monoclinic ZrO2(010) slab contacted on both sides by TiN(001), with a surplus of 5.5 O atoms nm⁻², O atom (bonded to 1 Ti at 1.85 Å and 2 Zr at 2.11 to 2.29 Å; 1.1 Å from the defect's centre; 2.0 Å into the monoclinic ZrO2(010) from the electrode's outer plane) at an O vacancy (2.0 Å into the monoclinic ZrO2(010) from the electrode's outer plane) in a stack / PBEsol ΔSCF on r2SCAN geometries (remark: atoms' shifts narrowly missed their lab check; one small model of the interface; includes a wider rearrangement of the stack; atoms move off their sites; the defect has rebonded away from its first site) / O 1s core-level shift relative to the same atom in the defect-free structure: 0.19 eV / initial-state contribution to the O 1s core-level shift relative to the same atom without the defect: 0.26 eV / final-state contribution to the O 1s core-level shift relative to the same atom without the defect: -0.07 eV
InGaZnO4 [P2/m], Al on Zn's site next to interstitial O, Ga and Zn ordered in rows, charge +1, C1 symmetry, local vibrational mode: the 4th highest of 4, mostly of atoms other than the defect's O and Al / r²SCAN (remark: may lie within the host's longitudinal optical band) / fractional contribution of the defect's oxygen atom to the kinetic energy of the mode: 0.03 / fraction of the mode's kinetic energy on a nearby O atom (4th largest contribution among 4 such atoms): 0.03 / kinetic energy distribution (KED) fraction for one gallium atom 1.87 Å from the defect's oxygen: 0.03 / mode kinetic energy fraction on O at 1.82 Å from the defect Al atom (lower value of 2 such neighbors): 0.03
gaseous AlMe(SiMe3), name: methyl(trimethylsilyl)aluminium / binary-encounter-Bethe (BEB) theory on Hartree-Fock orbitals with an ωB97M-V threshold (remark: not checked against measurements) / k_ion (Maxwellian electrons, k_BT = 2 eV): 1.6e-15 m³/s / k_ion (Maxwellian electrons, k_BT = 3 eV): 7.8e-15 m³/s / k_ion (Maxwellian electrons, k_BT = 5 eV): 3.6e-14 m³/s / k_ion (Maxwellian electrons, k_BT = 10 eV): 1.6e-13 m³/s
unsupported 6-cation-layer HfO2 (-111) slab cleaved from the monoclinic P21/c phase, bare, doped with 1 La for Hf and 1 interstitial H per 44 Å² cell, dopants in the middle layers / r2SCAN+rVV10 (remark: not checked against measurements) / dopant solution energy (H2O and hexagonal La2O3 consumed, monoclinic HfO2 formed): 0.984 eV per La / size of the change in the vacuum-level discontinuity caused by doping: 0.63 eV
SiH2Cl2 on Mo(321) / detailed balance with unit sticking on optB88-vdW//rev-vdW-DF2 (remark: the same calculation in rev-vdW-DF2 missed its lab check on binding energies; some starts fell apart, so it may be short-lived) / log₁₀ of the desorption rate coefficient in s⁻¹ at 200 °C: 7.4 / log₁₀ of the desorption rate coefficient in s⁻¹ at 300 °C: 8.8 / log₁₀ of the desorption rate coefficient in s⁻¹ at 400 °C: 9.8
the reactant complex of the gas-phase ligand exchange MoCl4 + SiH2Cl2 → MoHCl3 + SiHCl3, triplet / ωB97X-D3(BJ) / d(Mo–Cl) for the bond broken by the reaction: 2.25 Å / Mayer bond order of the Mo–Cl bond broken in the reaction: 1.03 / d(Si–H) for the bond broken by the reaction: 1.47 Å / Mayer bond order of the Si–H bond broken in the reaction: 0.95 / Mo-H internuclear distance for the bond formed in going from reactants to products: 3.51 Å / bond order (Mayer) of the Mo–H bond formed on going from reactants to products: 0.00
surface reaction NH2* + O* → NH* + OH* on the Si-terminated CoSi2(111) surface / RPBE//rev-vdW-DF2 (remark: a lower minimum lies just before the saddle) / activation barrier with respect to the separately adsorbed reactants: 0.51 eV
O vacancy with 2 added H atoms near the amorphous Al2O3/amorphous InGa3Zn2O8 interface, 1.2 Å into the amorphous Al2O3 from interface 1 / HSE06 (remark: one site in one model; one charge is only metastable; the glass itself may hold the carrier; includes a wider rearrangement of the stack; this method missed its lab check) / trap energy E_T − E_V for the +2/0 transition, with respect to the a-InGa3Zn2O8 valence band: 3.68 eV
perovskite-phase SrTiO3 with Ca occupying 3 of the Sr sites in 8 formula units, one quasi-random cell, stress-free, space group Pm / r2SCAN+rVV10 (remark: not checked against measurements) / ECoN(Sr): 10.2 / greatest distance of any Sr atom from its ideal site: 0.12 Å / average distance from Ti to its bonded neighbors: 1.948 Å / minimum Ti bond distance d_min: 1.869 Å / ECoN(Ti): 5.9 / greatest distance of any Ti atom from its ideal site: 0.10 Å
clean Ru(0001), reaction MoF6 → MoF5* + F*, 1.01 nm² cell, gas at 10 Pa / transition-state theory on optB88-vdW//r2SCAN+rVV10 (remark: r2SCAN+rVV10 missed its lab check on sticking probabilities) / log10 of the net rate per site in s⁻¹ at 150 °C, for this reaction in the absence of competing ones: 4.2 / log10 of the net rate per site in s⁻¹ at 250 °C, for this reaction in the absence of competing ones: 4.2 / log10 of the net rate per site in s⁻¹ at 350 °C, for this reaction in the absence of competing ones: 3.8 / log10 of the net rate per site in s⁻¹ at 450 °C, for this reaction in the absence of competing ones: 1.7
monoclinic HfO2, defect pair of a nitrogen dopant on an oxygen site and an oxygen vacancy, charge 0, spin 1/2, on the O site with 4 Hf at a mean 2.20 Å and the O site with 3 Hf at a mean 2.08 Å, about C1 symmetry, nucleus: N with 4 Hf at 2.08 to 2.20 Å, part of the defect, 4.38 Å from the atom with the most spin / PBEsol on HSE06 geometries (remark: the sign means little, as η is near 1) / ¹⁴N NQCC: 0.69 MHz
CoCp2 adsorbed on a free sheet of graphene, coverage 0.77 per nm², intact / r2SCAN+rVV10 / minimum non-bonding separation of adsorbate H from surface C: 2.71 Å / largest Co-C bond length change upon adsorption: -0.034 Å
an adlayer of C6H6 on Si/Ti-terminated Ti5Si3(0001), 1.44 nm² cell / optB88-vdW//rev-vdW-DF2 (remark: not checked against measurements; the program warned about an electronic state) / average adsorption energy per adsorbate at a coverage of 0.7 nm⁻² (negative if bound): -1.81 eV / average adsorption energy per adsorbate at a coverage of 1.4 nm⁻² (negative if bound): -1.80 eV / average adsorption energy per adsorbate at a coverage of 2.1 nm⁻² (negative if bound): -1.72 eV
BaAu2In2 [Pnma], r2SCAN structure, axes b < a < c / GGA-PBEsol / Sharvin conductance per unit area through the (111) plane: 0.441 ×10¹⁵ S/m²
surface reaction cyclo[CH(SiCl2)CHCHCHCH](ads) → Cp(ads) + SiCl2(ads) on Si-terminated hexagonal MoSi2(10-11) / harmonic transition-state theory on optB88-vdW//rev-vdW-DF2 (remark: the same calculation in rev-vdW-DF2 missed its lab check on barriers) / log10 k_fwd (s⁻¹) at 200 °C: 2.4 / log10 k_fwd (s⁻¹) at 300 °C: 4.4 / log10 k_fwd (s⁻¹) at 400 °C: 5.8 / base-10 logarithm of the per-site reverse rate constant in s⁻¹ at 300 °C and unit coverages: 6.4
interstitial C near the interface of SiO2 on 4H-SiC(1-100), 0.2 Å into the 4H-SiC from interface 1, bonded to 1 C + 1 O at charge +2, bonded to 1 C + 1 O + 1 Si at charge -4 / HSE06 (remark: one site in one model; its depth differs with its charge) / total spin moment in charge state -3: 1 Bohr magnetons / shortest bond length of the C atom, to O, charge state -3: 1.181 Å / IAO charge of the C atom, charge state -3: 0.26 e / maximum on-site spin moment from Hirshfeld partitioning, on C, charge state -3: 0.47 Bohr magnetons
aqueous conversion of [Ce(HO2)3(H2O)4]⁺ (roughly bicapped square antiprismatic, singlet, ligand bound by 3 O and 3 OH, protonated at coordinated O ×3) to [Ce(HO2)3(H2O)2]⁺ (dodecahedral, singlet, ligand bound by 3 O and 3 OH, protonated at coordinated O ×3), balanced by liquid water; ligand, in any protonation state: peroxide / LC-ωPBE-D3(BJ)/SMD//B3LYP-D4 with no outer waters (remark: not checked against measurements) / standard free energy change ΔG° at 25 °C: 0.7 kJ/mol
gas-phase reaction Mo(OiPr)6 → Mo(OiPr)5 + OiPr / a collision-limit estimate on r2SCAN-D4//PBE0-D3(BJ) (remark: not checked against measurements) / upper limit of log10 k∞ (k∞ in s⁻¹) at 200 °C: -5.5 / upper limit of log10 k∞ (k∞ in s⁻¹) at 300 °C: -0.9 / upper limit of log10 k∞ (k∞ in s⁻¹) at 400 °C: 2.4
reaction SiOI⁺(g) → SiO(g) + I⁺(g) / ωB97M-V//ωB97X-D3(BJ) (remark: not checked against measurements) / ΔE of dissociation at 0 K: 1.96 eV
cubic Laves phase Al2La [Fd-3m], (001) top surface, current in that plane and perpendicular to [110], single crystal with fully diffuse surfaces / r2SCAN + a Boltzmann size-effect model (remark: not checked against measurements; its bulk resistivity comes from a calculation that missed its lab check) / thin-film resistivity at 295 K and 5 nm thickness: 70.5 micro-ohm cm / thin-film resistivity at 295 K and 10 nm thickness: 60.8 micro-ohm cm / thin-film resistivity at 295 K and 20 nm thickness: 55.9 micro-ohm cm
In-Zn-O in the amorphous phase (In:Zn at. ratio 1:3), Zn atom (bonded to 3 O; to 4 O without the defect; 2.76 Å from the defect) at interstitial H (charge -1; as a hydroxyl; nearest metals In at 2.4 Å, Zn at 2.5 Å, Zn at 2.6 Å, Zn at 2.8 Å and Zn at 2.9 Å) / LAK on r2SCAN geometries (remark: such values missed their lab check; a learned potential made the glass; it may ionize in a larger cell; metals trap two of the electrons, and in HSE06 such forms are almost never as stable as charge +1; includes a lasting rearrangement of the glass; the sign means little, as η is near 1) / electric quadrupole interaction constant C_Q(⁶⁷Zn): -19.6 MHz
L12 Al3Sc [Pm-3m] / optB88-vdW//rev-vdW-DF2 in VASP / formation energy: -0.49 eV atom⁻¹ [observed: formation enthalpy = -174 kJ/mol (L12 ordered cubic, 300 K)]
SrGeO3 in the hexagonal 4H structure, stress-free, space group P21 / HSE06 on r2SCAN+rVV10 geometries (remark: not checked against measurements; the 4H hexagonal cell's phonons weren't tested) / calculated band gap: 4.11 eV
gas-phase reaction Si(allyl)H3 → SiH3 + allyl / a collision-limit estimate on ωB97M(2)//PBE0-D3(BJ) (remark: not checked against measurements) / upper limit of log10 k∞ (k∞ in s⁻¹) at 200 °C: -15.9 / upper limit of log10 k∞ (k∞ in s⁻¹) at 300 °C: -10.0 / upper limit of log10 k∞ (k∞ in s⁻¹) at 400 °C: -5.9
gas-phase dissociative ionization e⁻ + NiCl2(cod) → NiCl2⁺ + cod + 2 e⁻, cod: 1,5-cyclooctadiene / ωB97M-V//ωB97X-D3(BJ) (remark: not checked against measurements; a ground state's spin is unsure; spin-contaminated) / minimum energy thermochemically required for the reaction at 0 K: 12.65 eV
β-Si3N4 [P63/m], Fe on Si's site, charge -2, 4 unpaired electrons, no free-carrier scattering, 1e20 defects/cm³, averaged over directions / r2SCAN + T-matrix and Boltzmann transport (remark: this method missed its lab check on dopants that give free carriers; leaves out scattering by the defect's spin or reorientation; may not be converged in the phonon mesh; this method makes the pure crystal's conductivity far too high) / κ_lat at 300 K with the defects modeled as pure mass disorder: 151 W/(m K)
formation of [Zr(OH)6]²⁻(aq) and H⁺(aq) from [Zr(OH)5(H2O)]⁻(aq) / r2SCAN-D4/SMD//B3LYP-D4 with 12 explicit outer waters (remark: the same calculation in ωB97M-V/SMD missed its lab check; the method's mean absolute error on like measurements is 2.6 log units) / pKa (25 °C): 8.8
an extra La atom in amorphous SiOCN with 11% H, charge 0, mean over cells' lowest sites / DD-PBE0 on r2SCAN geometries (remark: not checked against measurements; the glass is a bond-switching model; charge or spin leaves the guest in some cells) / solution energy referenced to the isolated La atom: -5.08 eV
amorphous mixed oxide of indium, gallium and zinc in the atomic proportions 3:1:2, O atom (bonded to 1 In and 2 Zn at 1.89 to 2.06 Å), defect-free, quenched sample 1 / HSE06 on r2SCAN geometries (remark: such values missed their lab check; a learned potential made the glass) / ¹⁷O quadrupole coupling constant (C_Q): 4.71 MHz
ZrN [Fm-3m], isolated 1.15 nm thick (100) slab, 5 atomic layers / r²SCAN / relaxed d_1,2 (top layer = 1): 2.269 Å / relaxed d_2,3 (top layer = 1): 2.292 Å / relaxed d_3,4 (top layer = 1): 2.292 Å
carbon-doped oxide (SiCOH) with one CH3 for every three Si (amorphous Si30C10O55H30 model), one H2 molecule, at one cell's bottleneck, in a ring of 11 Si and 11 O atoms, centred 1.76 Å from the nearest atom of the undisturbed glass, closest contact H to H 2.01 Å / PBE0-D3(BJ) on r2SCAN+rVV10 geometries (remark: not checked against measurements; the glass is a bond-switching model) / permeation barrier (highest point on the lowest-barrier path through the glass, relative to the free gas): 0.28 eV / migration barrier from the lowest-energy site to the highest saddle point on the most favorable path through the glass: 0.41 eV
first reaction intermediate formed when the H2PO4⁻ ion cleaves the Si-O bond of SiF3-OSi(OH)3 (a model cluster for SiO2) in aqueous solution, 3 further explicit waters, etchant at 1 mol/L, associative path; at this point: adduct / B3LYP-D4/C-PCM / interatomic distance r(Si-O) for the bond to the departing group: 1.641 Å